Computed values

cubic perovskite SrSnO3, pressure: 2.5 GPa | DFT-PBEsol (remark: doubtful) | directional harmonic mean hole mass ⟨1/mh*⟩⁻¹ 0.980 m0
Ta2NbP3 (P-6m2) | PET-OMAD-S (machine-learned potential) | wavenumber of the lowest-lying optical phonon at the Brillouin zone centre (negative if imaginary) 120.9 cm^-1
BiSb3Te6 (Pm), uniaxial [010] strain of -1% | PBE+D3(BJ) | unit cell dimension a 7.476 Å | length of lattice vector b 4.256 Å | lattice parameter c 10.35 Å | D_calc 6.970 g/cc | mean nearest-neighbor separation 3.028 Å | smallest first-neighbour distance of antimony 2.978 Å
CuAu-ordered Ga2PAs | AM05 | calculated minimum direct energy gap 1.115 eV [measured: GaP0.5As0.5 (alloy, F-43m): smallest direct gap = 2.04 eV (polycrystal, 1e+17 carriers per cm³, 300 K, electroreflectance)]
Sc2NbVAl4Sb4 (C222), +1.6% biaxial (010) strain at constant perpendicular cell length | DFT-PBEsol | D(E) averaged from about 0.4 eV below to about 0.4 eV above EF 0.557 states/eV per atom | elastic strain energy 6.531 meV atom⁻¹ | mean in-plane stress σ∥ (positive = tensile) 3.383 GPa
BaAl2ZrO6 (R32) | PET-OMAD-S (machine-learned potential) | average volume per atom 10.8 Å³ per atom
Pb2TiHfO6 (P4/mmm) | MACE-MPA-0 (machine-learned potential) (remark: without LO-TO splitting) | highest optical phonon frequency at Γ 718 cm^-1
SrAl2TiO6 (P-3m1), lattice parameters set to SrAl2HfO6 values | DFT-PBE (remark: doubtful) | directional harmonic mean hole mass ⟨1/mh*⟩⁻¹ 1.229 m0
ZrS (P4/nmm) | DFT-PBEsol | average volume per atom 17.2 Å³ per atom [measured: volume = 19.88 Å³/atom (diffraction)]
ZnCdIn4Se8 (C2), +1% uniaxial strain along [001] | PET-MAD-S 1.6 (machine-learned potential) | average volume per atom 28.5 Å³ per atom
wurtzite InN | MACE-MPA-0+D3(BJ) (machine-learned potential) | bulk modulus B 120 GPa [measured: bulk modulus = 144 GPa (wurtzite, X-ray diffraction)]
Fe4O3F5 (Amm2), uniaxial [010] strain of -0.75% | SevenNet-l3i5 (machine-learned potential) | elastic strain energy 0.264 meV atom⁻¹ | uniaxial normal stress (compression negative) -0.989 GPa
beta-NaS, -1.5% biaxial strain parallel to (11-20) | DFT-PBEsol (remark: without LO-TO splitting) | highest optical phonon frequency at Γ 444 cm^-1 [measured: unstrained NaS (P63/mmc): highest zone-centre phonon = 450 cm⁻¹ (powder, Raman)]
NaLiHfMoO6 (R3) | PET-MAD-S 1.6+D3(BJ) (machine-learned potential) | wavenumber of the lowest-lying optical phonon at the Brillouin zone centre (negative if imaginary) 127.4 cm^-1
MgCd2S2Se (P3m1) | DFT-PBEsol | unit cell dimension a 4.144 Å | lattice parameter c 10.13 Å | D_calc 4.323 g/cc | mean nearest-neighbor separation 2.505 Å | smallest first-neighbour distance of cadmium 2.523 Å | longest Cd–X distance (X = first-shell neighbor) 2.631 Å
Pt4GeSi3 (Pm), -2.4% biaxial strain parallel to (100) | DFT-PBE | D(E) averaged from about 0.2 eV below to about 0.2 eV above EF 0.261 states/eV per atom | elastic strain energy 13.87 meV atom⁻¹ | mean in-plane stress σ∥ (positive = tensile) -5.812 GPa